Computed values

- skutterudite CoAs3: r²SCAN0 compression modulus 127 GPa [experiment: bulk modulus = 101 GPa (skutterudite)]
- orthorhombic perovskite LaGaO3: LDA, under hydrostatic pressure compression modulus 186 GPa [experiment: bulk modulus = 172 GPa (isothermal equation of state from diffraction to 2.2 GPa)]
- baryte (BaSO4): rVV10 compression modulus 61 GPa [experiment: bulk modulus = 54.5 GPa (barite)]
- fcc Cu: vdW-DF-cx compression modulus 160 GPa [experiment: bulk modulus = 140 GPa (cold-drawn)]
- orthorhombic CuFe2S3: PBE+D3 (remark: D3 may have made this false) compression modulus 69 GPa [experiment: bulk modulus = 55.3 GPa (orthorhombic cubanite, single crystal, 300 K, single-crystal X-ray compression)]
- face-centered cubic Au: HSEsol compression modulus 172 GPa [experiment: bulk modulus = 173.2 GPa (298 K, isothermal)]
- alpha-Fe: r²SCAN+D3 compression modulus 182 GPa [experiment: bulk modulus = 168 GPa]
- alpha-CaF2: DFT-LDA compression modulus 102 GPa [experiment: bulk modulus = 83 GPa (fluorite)]
- AlTi4N3 MAX phase: r2SCAN meta-GGA compression modulus 213 GPa [experiment: bulk modulus = 216 GPa (MAX phase)]
- rock-salt SrTe (No. 225), structure from r2SCAN with the rVV10 vdW correction: RPA compression modulus 37 GPa [experiment: bulk modulus = 40 GPa]
- delta′-LiAl3 (No. 221): DFT (PBEsol) compression modulus 67 GPa
- cubic BaTiO3: HSEsol compression modulus 199 GPa [experiment: bulk modulus = 200 GPa (cubic perovskite)]